SiTe2 (Fd-3m) was studied in DFT (r2SCAN), where its lowest optical phonon frequency at Γ (imaginary shown as negative) equals 46.28 cm⁻¹. orthorhombic ZrPt5 (Cmmm, No. 65) was studied in EAM (force field), where its lowest optical phonon frequency at Γ (imaginary shown as negative) equals 62.62 cm⁻¹. Ga4TiO8 (C2/m) was studied in DFT (PBEsol), where its V/N equals 11.2 Å^3/atom. Within DFT (PBEsol), orthorhombic YMoN3 (Ama2, No. 40) (biaxial ε_∥ = +0.75%, (010) plane) (remark: doubtful) is found to have a mean clamped-ion dielectric constant of 8.511 and a mean long-wavelength refractive index of 2.917. Within DFT (r2SCAN), trigonal SnVAsO6 (P312, No. 149) (remark: not the ground state) is found to have a magnetization M of 0.22 Bohr magnetons per atom. orthorhombic Cs2VI3F (Immm, No. 71) (uniaxial strain ∥ [010]: +3%) was studied in DFT (PBEsol), where its V/N equals 35.5 Å^3/atom. rhombohedral Pb7Si3C4 (R3m, No. 160) was studied in DFT (LDA) (remark: doubtful: it includes the strain energy of another functional's geometry), where its enthalpy of formation equals 0.84 eV per atom. Within LAK, cubic BaFeO3 (Pm-3m, No. 221) is found to have a V/N of 12.7 Å^3/atom. Experiment gives BaFeO3 (R3m) a volume of 13.08 Å³/atom (293 K, diffraction). orthorhombic V2MoO8 (Cmm2, No. 35) (biaxial ε_∥ = -2%, (001) plane) was studied in DFT (PBEsol) (remark: doubtful: two programs disagree under PBEsol), where its calculated lowest direct band-gap energy E_dir equals 1.462 eV. Within optB88-vdW, tetragonal CaSc2Cu3 (P4/mmm, No. 123) (remark: doubtful: it includes the strain energy of another functional's geometry) is found to have an enthalpy of formation of -0.26 eV per atom. Within DFT (r2SCAN), tetragonal HfGeSe4 (I4_1/a, No. 88) (uniaxial strain ∥ [100]: +2.4%) is found to have a lattice parameter c of 13.87 Å, a ρ_calc of 6.808 g/cm³, a mean nearest-neighbour distance of 2.491 Å, a distance from hafnium to the closest atom in its first coordination shell of 2.716 Å, a longest Hf–X distance (X = first-shell neighbor) of 2.905 Å and an average transverse strain of -0.703 %. Within DFT (r2SCAN), La6Sb3Se2S (C2/m) (+3% uniaxial strain along [010], other dimensions held) is found to have a density of electronic states g(E) within roughly 0.4 eV on either side of the Fermi level of 0.478 states/eV per atom, an E_strain of 12.07 meV per atom and a uniaxial stress (tension positive) of 3.812 GPa.